Simulation summary

ordered Si0.5Sn0.5 in Imm2, -1.5% uniaxial strain along [001] by PBEsol on HSE06 bands+SOC => μ_n (directional avg., T = 300 K) 2738 cm²/Vs, μ_n (⊥ stress, avg., 300 K) 2407 cm²/Vs, p-type carrier mobility at 300 K (orientational average) 3135 cm²/Vs, μ_h along the stress axis at 300 K 6076 cm²/Vs, average hole mobility perpendicular to the stress at 300 K 1665 cm²/Vs
ordered Mg0.75Cd0.25O in P3m1 by PBEsol on HSE06 bands+SOC => μ_n (directional avg., T = 300 K) 110.7 cm²/Vs, basal-plane electron mobility at 300 K 118.8 cm²/Vs, electron mobility (∥ c, 300 K) 94.47 cm²/Vs
ordered AlP0.75Sb0.25 in Amm2 by PBEsol on HSE06 bands+SOC => μ_n (directional avg., T = 300 K) 607.8 cm²/Vs, longitudinal electron mobility (parallel to stress, 300 K) 481.7 cm²/Vs, μ_n (⊥ stress, avg., 300 K) 670.8 cm²/Vs, p-type carrier mobility at 300 K (orientational average) 308.0 cm²/Vs, μ_h along the stress axis at 300 K 653.9 cm²/Vs, average hole mobility perpendicular to the stress at 300 K 135.0 cm²/Vs
3C-SiC, +0.75% shear strain between [110] and [001] by PBEsol on HSE06 bands+SOC => μ_n (directional avg., T = 300 K) 2157 cm²/Vs, p-type carrier mobility at 300 K (orientational average) 224.3 cm²/Vs [experiment: unstrained SiC (3C, F-43m): hole mobility = 100 cm²/(V s) (298 K); unstrained SiC (F-43m): electron mobility = 800 cm²/(V s) (295 K, Hall mobility)]
Li3N in Pm-3m, +1% uniaxial strain along [001] by PBEsol on HSE06 bands+SOC => μ_n (directional avg., T = 300 K) 543.8 cm²/Vs, longitudinal electron mobility (parallel to stress, 300 K) 557.4 cm²/Vs, μ_n (⊥ stress, avg., 300 K) 537.0 cm²/Vs, p-type carrier mobility at 300 K (orientational average) 29.98 cm²/Vs, μ_h along the stress axis at 300 K 31.11 cm²/Vs, average hole mobility perpendicular to the stress at 300 K 29.41 cm²/Vs
YTeH in P-6m2, -1.2% uniaxial strain along [0001] by PBEsol on HSE06 bands+SOC => μ_n (directional avg., T = 300 K) 436.0 cm²/Vs, longitudinal electron mobility (parallel to stress, 300 K) 187.4 cm²/Vs, μ_n (⊥ stress, avg., 300 K) 560.3 cm²/Vs, p-type carrier mobility at 300 K (orientational average) 642.2 cm²/Vs, μ_h along the stress axis at 300 K 217.8 cm²/Vs, average hole mobility perpendicular to the stress at 300 K 854.4 cm²/Vs
Al2BAs3 in I-4m2, at 8 GPa by PBEsol on HSE06 bands+SOC => μ_n (directional avg., T = 300 K) 515.4 cm²/Vs, basal-plane electron mobility at 300 K 601.3 cm²/Vs, electron mobility (∥ c, 300 K) 343.5 cm²/Vs, p-type carrier mobility at 300 K (orientational average) 803.2 cm²/Vs, μ_h,ab (300 K) 846.2 cm²/Vs, mobility of holes in the c direction at 300 K 717.1 cm²/Vs
TiSi3C4 in Amm2, +0.75% uniaxial strain along [010] by PBEsol on HSE06 bands+SOC => μ_n (directional avg., T = 300 K) 639.5 cm²/Vs, longitudinal electron mobility (parallel to stress, 300 K) 486.6 cm²/Vs
ScAl2N3 in I-4m2 by PBEsol on HSE06 bands+SOC => μ_n (directional avg., T = 300 K) 470.9 cm²/Vs, basal-plane electron mobility at 300 K 485.7 cm²/Vs, electron mobility (∥ c, 300 K) 441.3 cm²/Vs, longitudinal electron mobility (parallel to stress, 300 K) 441.3 cm²/Vs, μ_n (⊥ stress, avg., 300 K) 485.7 cm²/Vs, p-type carrier mobility at 300 K (orientational average) 22.02 cm²/Vs
GeInSbSe in P3m1 by PBEsol on HSE06 bands+SOC => μ_n (directional avg., T = 300 K) 2832 cm²/Vs, basal-plane electron mobility at 300 K 2375 cm²/Vs, electron mobility (∥ c, 300 K) 3745 cm²/Vs, p-type carrier mobility at 300 K (orientational average) 638.7 cm²/Vs, μ_h,ab (300 K) 306.5 cm²/Vs, mobility of holes in the c direction at 300 K 1303 cm²/Vs
AlSiP in P3m1, -1.5% uniaxial strain along [0001] by PBEsol on HSE06 bands+SOC => μ_n (directional avg., T = 300 K) 531.8 cm²/Vs, longitudinal electron mobility (parallel to stress, 300 K) 443.8 cm²/Vs, μ_n (⊥ stress, avg., 300 K) 575.8 cm²/Vs, p-type carrier mobility at 300 K (orientational average) 185.6 cm²/Vs, μ_h along the stress axis at 300 K 322.1 cm²/Vs, average hole mobility perpendicular to the stress at 300 K 117.4 cm²/Vs
wurtzite CdS in P63mc by PBEsol on HSE06 bands+SOC => μ_n (directional avg., T = 300 K) 387.0 cm²/Vs, basal-plane electron mobility at 300 K 390.0 cm²/Vs, electron mobility (∥ c, 300 K) 381.0 cm²/Vs, μ_n (∥ strain plane, avg., 300 K) 390.0 cm²/Vs, 300 K electron mobility, perpendicular to the plane of strain 381.0 cm²/Vs, p-type carrier mobility at 300 K (orientational average) 23.75 cm²/Vs [experiment: electron mobility = 300 cm²/(V s) (298 K), electron mobility = 265 cm²/(V s) (in the basal plane, 295 K, drift mobility, time of flight), electron mobility = 250 cm²/(V s) (295 K), hole mobility = 50 cm²/(V s) (wurtzite, 300 K)]
InAlZnO4 in R3m by PBEsol on HSE06 bands+SOC => μ_n (directional avg., T = 300 K) 265.7 cm²/Vs, basal-plane electron mobility at 300 K 282.0 cm²/Vs, electron mobility (∥ c, 300 K) 233.1 cm²/Vs
MgZn2S2Se in P3m1 by PBEsol on HSE06 bands+SOC => μ_n (directional avg., T = 300 K) 382.6 cm²/Vs, basal-plane electron mobility at 300 K 392.4 cm²/Vs, electron mobility (∥ c, 300 K) 363.2 cm²/Vs, p-type carrier mobility at 300 K (orientational average) 40.33 cm²/Vs, μ_h,ab (300 K) 60.05 cm²/Vs, mobility of holes in the c direction at 300 K 0.877 cm²/Vs
TiAuIn in F-43m by PBEsol on HSE06 bands+SOC => μ_n (directional avg., T = 300 K) 256.4 cm²/Vs, μ_n (∥ strain plane, avg., 300 K) 256.4 cm²/Vs, 300 K electron mobility, perpendicular to the plane of strain 256.4 cm²/Vs, p-type carrier mobility at 300 K (orientational average) 48.15 cm²/Vs, hole mobility at 300 K averaged over directions in the strained plane 48.15 cm²/Vs, hole mobility perpendicular to the strained plane at 300 K 48.15 cm²/Vs
GaN, +2% biaxial strain in the (10-10) plane by PBEsol on HSE06 bands+SOC => μ_n (directional avg., T = 300 K) 1938 cm²/Vs, μ_n (∥ strain plane, avg., 300 K) 1979 cm²/Vs, 300 K electron mobility, perpendicular to the plane of strain 1856 cm²/Vs, p-type carrier mobility at 300 K (orientational average) 135.2 cm²/Vs, hole mobility at 300 K averaged over directions in the strained plane 56.92 cm²/Vs, hole mobility perpendicular to the strained plane at 300 K 291.8 cm²/Vs [experiment: unstrained GaN (P63mc): electron mobility = 1000 cm²/(V s) (bulk), hole mobility = 0.001 m²/(V s) (298 K, low field)]